| formula | space group | case | method | volume [Å3/atom] | experiment |
|---|---|---|---|---|---|
| Ba₂OS | R3̄m | - | PET-OMat-S (machine-learned potential) | 27.4 | - |
| BSeTiZr | P6̄m2 | - | GGA-PBEsol | 15.4 | - |
| dibarium germanate (Ba₂GeO₄) | I4/mmm | uniaxial strain ε = -1% along [001] | r²SCAN | 14.8 | - |
| Rb₂AgRhF₆ (rubidium silver rhodium fluoride) | Fm3̄m | - | OFR2 | 16.0 | - |
| Mg4Sc4CoNi | Cmmm | - | MACE-MPA-0 (machine-learned potential) | 20.3 | - |
| alpha-gallium sesquioxide | R3̄c | - | LDA | 9.4 | Ga2O3 (C2/m): volume 10.44 Å³/atom (273 K, diffraction) |
| rock-salt sodium bromide | Fm3̄m | - | PET-OMAD-S+D3(BJ) (machine-learned potential) | 24.5 | volume 26.65 Å³/atom (305 K, diffraction) |
| EuIrGe₂ (europium iridium germanide) | R3̄m | - | MACE-MPA-0 (machine-learned potential) | 20.6 | - |
| cassiterite (tin(IV) oxide) | - | - | AM05 | 12.2 | volume 11.91 Å³/atom (diffraction) |
| CN₄Si₂ | Aea2 | uniaxial strain ε = -1.2% along [100] | GGA-PBEsol | 13.2 | - |
| AlB₂GaP₄ | Amm2 | biaxial ε∥ = -2%, (001) plane | GGA-PBEsol | 15.2 | - |
| ScGaAlN₃ (scandium gallium aluminum nitride) | P3m1 | uniaxial strain ε = +1% along [11̄00] | OFR2 | 9.7 | - |